Computed values

Formula	Symmetry	Case	experimental value	Method	Remark	Result
pyrite-type nickel diselenide	Pa-3	-	a = 5.96 Å (pyrite)	r2SCAN+D4	-	cell length a 6.002 Å
T′-neodymium cuprate	-	using the r2SCAN+U-optimized structure	-	B3LYP	4f levels left out	theoretical bandgap 2.22 eV
chalcocyanite (copper(II) sulfate)	-	geometry optimized at the r²SCAN-D4 level	-	HSE	on the structure from r²SCAN+D4	electronic dielectric constant 3.02
orthorhombic sodium nitrite	Imm2	-	-	BEEF-vdW	-	polycrystalline shear modulus G 12.4 GPa; E (polycrystalline average) 32.4 GPa; isotropic Poisson's ratio 0.302; c11 34.2 GPa; c12 18.8 GPa; c13 13.3 GPa
hcp Re	P63/mmc	on the r2SCAN structure	bulk modulus = 366.9 GPa (single crystal, 298 K, Reuss value from single-crystal elastic constants)	RPA	-	bulk modulus B 369 GPa
Na2CdSnS4	C2	on the r2SCAN+rVV10 structure	-	LC-ωPBE	-	theoretical E_g (direct) 7.91 eV
cubic barium iridate	Pm-3m	-	a = 4.101 Å (diffraction)	revPBE+D3	-	cell length a 4.036 Å
monoclinic nickel(II) tungstate	P2/c	-	-	r2SCAN+rVV10	the highest of several in any direction; with HSE06's ε∞	longitudinal optical phonon frequency at the Γ point 901 cm^-1
ferruccite (NaBF4)	Cmcm	-	volume = 12.11 Å³/atom (diffraction)	optB86b-vdW	-	cell volume per atom 11.9 Å3/atom
ThOS	P4/nmm	on the r2SCAN structure	optical gap = 2.22 eV (at an unstated temperature, by optical absorption, on a single crystal)	DD-r2SCANH with spin-orbit coupling	-	theoretical bandgap 2.30 eV
cubic boron arsenide	-	-	-	HSEsol	-	ε_s 9.0
DyVO4	I41/amd	-	bulk modulus = 140 GPa (from the elastic constants)	r2SCAN+rVV10	-	bulk modulus B 151 GPa